Calculations on ordered Sr0.75Ca0.25F2 (Pm-3m, No. 221) with PET-OMAD-S (machine-learned potential) yield a volume of 15.2 Å³ per atom.

Experiment gives PbO2 (P42/mnm) a volume of 13.88 Å³/atom (diffraction). With PBE+D3, we obtain for β-lead dioxide a volume of 14.9 Å³ per atom.

Calculations on ordered Sc0.5Ga0.5N (R3m, No. 160) with PET-OMat-S (machine-learned potential) yield a volume of 13.3 Å³ per atom.

As measured, Ca (Fm-3m) at ambient pressure has a volume of 43.63 Å³/atom (299 K, diffraction). With r²SCAN, we obtain for alpha-calcium (pressurized to 0.5 GPa) a volume of 42.0 Å³ per atom.

Experimentally, unstrained BaF2 (Fm-3m) has a volume of 19.86 Å³/atom (diffraction). With GGA-PBEsol, we obtain for cubic barium fluoride (Fm-3m, No. 225) (ε_[001] = +1.2%, uniaxial) a volume of 19.6 Å³ per atom.

With GGA-PBEsol, we obtain for NbW (P4/nmm, No. 129) (4/4 superlattice) a volume of 16.5 Å³ per atom.

In the lab, SiC (P3m1) shows a volume of 10.34 Å³/atom (diffraction). Calculations on 15R-silicon carbide with GGA-PBEsol yield a volume of 10.4 Å³ per atom.

With GGA-PBEsol, we obtain for B2NAs (P-4m2, No. 115) (pressurized to 3 GPa) a volume of 9.3 Å³ per atom.

In experiments on Na (P63/mmc), the volume is 37.81 Å³/atom (5 K, diffraction). Calculations on hcp sodium with r²SCAN yield a volume of 36.7 Å³ per atom.

Measurements on BaS (Fm-3m) find a volume of 32.58 Å³/atom (diffraction). Calculations on B1 barium sulfide with PET-OMat-S (machine-learned potential) yield a volume of 33.7 Å³ per atom.

Calculations on NaCl-type hafnium carbide (pressurized to 12 GPa) with GGA-PBE yield a volume of 12.0 Å³ per atom.

Calculations on GaAlO3 (R3m, No. 160) with PET-OMat-S+D3(BJ) (machine-learned potential) yield a volume of 10.5 Å³ per atom.